Simulation summary

| Compound | Space group | System | Method | Theoretical band-gap energy [eV] | experiment |
|---|---|---|---|---|---|
| rhombohedral Au2InSn | R3m | - | r²SCAN+D3(BJ)-ATM | 0.00 | - |
| trigonal ordered MgSe0.125Te0.875 | P3m1 | - | r²SCAN+rVV10 | 2.69 | - |
| tetragonal Fe4Ag5 | I4/mmm | on the lattice of Fe4Pt5 | DFT (LDA) | 0.00 | - |
| trigonal GaAl2P3 | P3m1 | -2.4% uniaxial strain along [0001], other dimensions held | hybrid DFT (HSE06) | 2.07 | - |
| Sr2ZrTiO6 | C2/m | -0.8% biaxial strain in the (001) plane | DFT (r2SCAN) | 3.10 | - |
| RuO4 | I-42m | at 6 GPa | DFT (r2SCAN) | 2.42 | - |
| orthorhombic ordered Hf0.5ZrTi0.5N | Amm2 | - | hybrid DFT (HSE06) | 0.00 | - |
| BaIBr | Pnma | - | DFT-PBEsol | 3.30 | band gap 5.58 eV (measured exciton peak) |
| tetragonal BaYSb | P4/nmm | - | HSE12s+SOC | 0.00 | - |
| tetragonal As2O3 | P-42_1c | - | DFT-PBEsol | 3.07 | As2O3 (phase not stated): band gap 4.0 eV (approximate value) |
| cubic TaIrSi | F-43m | -2.25% biaxial strain in the (001) plane, other dimensions held | GW (G₀W₀@HSE06) | 1.10 | - |
| KGeO6I | P312 | - | hybrid DFT (HSE06) | 4.79 | - |
| hexagonal MoN2 | P6_3/mmc | - | hybrid DFT (HSE06) | 1.59 | - |
| monoclinic SrInClBr2 | P2_1/m | - | vdW-DF3-opt1 | 2.75 | - |
| hexagonal TiTa3N4 | P-6m2 | on the lattice of TiMo3N4 | HSEsol | 0.00 | - |
| triclinic ZnPbSn2P3Sb | P1 | -0.5% biaxial strain in the (100) plane | DFT (r2SCAN) | 0.20 | - |
| chalcopyrite CuBS2 | - | +3% uniaxial strain along [001] | AM05 | 1.86 | CuBS2 (I-42d): optical gap 3.61 eV (at an unstated temperature, by diffuse reflectance, on a powder) |
| rhombohedral Rb2Na2HgAs2 | R-3m | - | GW (G₀W₀@HSE06) | 1.68 | - |
| ZnVO3 | Cmcm | - | hybrid DFT (HSE06) | 3.88 | - |
| orthorhombic Cs3Au2I | Immm | - | DD-r²SCANH | 4.40 | - |
| Mn3ZnS2Te2 | R3m | on the lattice of Cd3ZnS2Te2 | hybrid DFT (HSE06) | 1.01 | - |
| orthorhombic Ta4W3Al | Pmmm | - | hybrid DFT (HSE06) | 0.00 | - |
| rhombohedral NaInS2 | R-3m | - | DFT (r2SCAN) | 2.31 | band gap 2.3 eV |
| orthorhombic LaYO3 | Pnma | - | rev-vdW-DF2 | 4.39 | - |
| orthorhombic Cs2TiSe3 | Cmcm | - | DD-r²SCANH | 2.48 | - |
| rhombohedral Zn6PbS6Se | R3m | on the lattice of Zn6HgS6Se | DFT-PBEsol | 0.44 | - |
| tetragonal W3Rh2Pt | P4/mmm | - | OFR2 | 0.00 | - |
| rhombohedral HfPtS2 | R-3m | - | r²SCAN+SOC | 0.00 | - |
| orthorhombic RhPdZnGa | Cmm2 | - | HSEsol | 0.00 | - |
| YSc2In3TeS5 | Cm | - | DFT (r2SCAN) | 1.55 | - |
| V2Al | Cmcm | +3% biaxial strain in the (010) plane | hybrid DFT (HSE06) | 0.00 | - |
| monoclinic ordered Sb2Se2Te0.5S0.5 | P2/m | - | GW (G₀W₀@r²SCAN) | 0.36 | - |